| Crystal | Symmetry | Case | Functional | Remark | Result | measured |
|---|---|---|---|---|---|---|
| MgLiAsO<sub>4</sub> | I-4 | - | PBEsol | - | volumetric mass density 3.063 g/cc; mean NN distance 1.793 angstrom; cell parameter a 4.895 angstrom; unit cell dimension c 7.700 angstrom; ⟨d<sub>NN</sub>⟩ (Li site, 4-fold coordination) 2.022 angstrom | - |
| RuW<sub>5</sub>Mo<sub>6</sub> | Immm | in the unit cell of Ta<sub>6</sub>W<sub>5</sub>Ru | MGGAC | - | density of states within about 0.4 eV of the Fermi energy 0.771 states/eV per atom | - |
| In<sub>2</sub>Si<sub>4</sub>O<sub>11</sub> | P-1 | - | MACE-MPA-0+D3(BJ) (machine-learned potential) | - | G<sub>Hill</sub> 27.49 GPa; isotropic Young's modulus in the Voigt–Reuss–Hill (VRH) scheme 73.47 GPa; Hill-averaged Poisson ratio 0.336 | - |
| W3ReMn8 | P3m1 | - | MACE-MPA-0 (machine-learned potential) | - | mean atomic volume 12.4 A^3/atom | - |
| InNi<sub>2</sub> | Pnma | +1% uniaxial strain parallel to [001] | r2SCAN | - | cell parameter a 5.305 angstrom; lattice parameter b 3.900 angstrom; unit cell dimension c 7.874 angstrom; volumetric mass density 9.468 g/cc; mean NN distance 2.564 angstrom; smallest first-neighbour distance of indium 2.548 angstrom | - |
| ordered Sn<sub>0.5</sub>Ge<sub>0.4</sub>Si<sub>0.1</sub> | Cm | - | TPSS | doubtful: it includes the strain energy of another functional's geometry | formation energy 0.05 eV/atom | - |
| C7H6BrN3O4S2 | P1 | - | DSH | - | computed band gap E<sub>g</sub> 6.06 eV | - |
| Au<sub>2</sub>Co<sub>7</sub> | P-31m | - | SevenNet-l3i5 (machine-learned potential) | - | bulk modulus K 140 GPa | - |
| SnBa | P6<sub>3</sub>/mmc | - | HSE06 | - | computed band gap E<sub>g</sub> 0.00 eV | - |
| KNbO3 | Pm-3m | - | WC | - | absorption edge at α = 10 μm⁻¹ 2.398 eV; R(589 nm) 25.43 %; refractive index at 589 nm 3.034; k at 589 nm 0.011; refractive index at 193 nm 1.874; k at 193 nm 0.524 | KNbO3 (Amm2): refractive index 2.33 (at 633 nm) |
| Ni<sub>7</sub>Ge | P-6m2 | (0001) biaxial strain, ε = +1.2% | HSE06 | - | density of states within about 0.2 eV of the Fermi energy 0.277 states/eV per atom; spin polarisation in the vicinity of the Fermi level -13.41 %; largest atomic spin magnetic moment 0.936 μ_B; E<sub>strain</sub> -7.273 meV per atom; half-trace of the in-plane stress tensor (compression negative) 2.622 GPa | - |
| Y4AsSb2Se | P2/m | - | MS-PBEl | - | density of states within about 0.2 eV of the Fermi energy 0.234 states/eV per atom | - |
| Ca4As2BrI | R-3m | - | PET-MAD-S 1.6 (machine-learned potential) | - | elastic tensor component C<sub>44</sub> 20.37 GPa; Hill-averaged Poisson ratio 0.243; longitudinal sound speed in the polycrystalline material 4.111 km s⁻¹; transverse acoustic velocity v<sub>T</sub> in polycrystalline form 2.396 km s⁻¹; Debye temperature from elastic constants 255.4 K | - |
| InSb | Cmcm | -1% biaxial strain in the (010) plane | r2SCAN | - | mean atomic volume 28.3 A^3/atom | unstrained InSb (F-43m): volume 33.98 Å³/atom (diffraction) |
| CuNiTi | Cmcm | in the unit cell of TiRhCu | MS-PBEl | - | density of states within about 0.2 eV of the Fermi energy 0.739 states/eV per atom | - |
| InSbS<sub>2</sub> | P2/m | - | PET-MAD-S 1.6 (machine-learned potential) | without LO-TO splitting | maximum zone-center phonon frequency (no LO-TO splitting) 341 cm^-1 | - |
| Hg<sub>3</sub>Cd<sub>3</sub>Se<sub>5</sub>Te | P3m1 | - | PBEsol+D3 | - | computed band gap E<sub>g</sub> 0.00 eV | - |
| C10H6In2F4N4 | C2/m | - | rVV10 | - | mean atomic volume 12.4 A^3/atom | - |
| PdSrBr<sub>6</sub> | R-3m | - | LDA | - | computed E<sub>g</sub>^dir 0.222 eV | - |
| AlOsNbMg | F-43m | - | PET-OMat-S (machine-learned potential) | - | lowest q = 0 optical phonon frequency ν<sub>opt</sub> (minus sign if imaginary) 166.2 cm^-1 | - |
| ordered CaAl<sub>1.5</sub>Ga<sub>2.5</sub> | C222 | - | PBEsol | - | mean atomic volume 19.5 A^3/atom | - |
| CaHF | F-43m | - | HSE06+BSE | - | median energy of optical excitations 7.459 eV | - |
| ordered Ga<sub>0.5</sub>Al<sub>1.5</sub>NP | P3m1 | (11-20) biaxial strain, ε = +0.75% | PBEsol | - | E<sub>strain</sub> 1.240 meV per atom; half-trace of the in-plane stress tensor (compression negative) 1.780 GPa | - |
| Fe6Si | R-3m | spins ferromagnetic | LDA | doubtful: it includes the strain energy of another functional's geometry | formation energy -0.16 eV/atom | - |
| MgCl2 | - | sheet, +0.5% biaxial strain in its plane | r2SCAN | - | ionization potential (IP) 8.67 eV | - |
| SiCl4 | I-43m | at 0.5 GPa | r²SCAN+D3(BJ) | - | effective mass of electrons 0.80 m₀ | - |
| PbCs<sub>2</sub>Te<sub>2</sub> | Ibam | - | evGW@r²SCAN | - | computed E<sub>g</sub>^dir 2.816 eV | - |
| MgTi3Fe8 | R3m | - | BEEF-vdW | doubtful: it includes the strain energy of another functional's geometry | formation energy -0.19 eV/atom | - |
| Hf5CrN6 | C2/m | - | SevenNet-0 (machine-learned potential) | not the ground state | lowest q = 0 optical phonon frequency ν<sub>opt</sub> (minus sign if imaginary) 66.46 cm^-1 | - |
| B<sub>4</sub>N<sub>2</sub>PSb | Cm | -3% biaxial strain parallel to (100), zero out-of-plane strain | rev-vdW-DF2 | - | density of states within about 0.2 eV of the Fermi energy 0.104 states/eV per atom; half-trace of the in-plane stress tensor (compression negative) -14.21 GPa | - |
| Ni<sub>3</sub>SrO<sub>4</sub> | Cmmm | in the unit cell of SrCu<sub>3</sub>O<sub>4</sub> | PBEsol+U | - | density of states within about 0.2 eV of the Fermi energy 0.442 states/eV per atom; spin polarisation in the vicinity of the Fermi level -99.97 %; largest atomic spin magnetic moment 1.332 μ_B | - |
| dolomite-type Cd<sub>0.5</sub>Mg<sub>0.5</sub>CO<sub>3</sub> | - | - | r2SCAN | - | volumetric mass density 4.140 g/cc; mean NN distance 1.468 angstrom; cell parameter a 4.787 angstrom; unit cell dimension c 15.57 angstrom; ⟨d<sub>NN</sub>⟩ (Mg site, 6-fold coordination) 2.082 angstrom | a = 4.779, c = 15.688 Å (295 K, powder XRD) |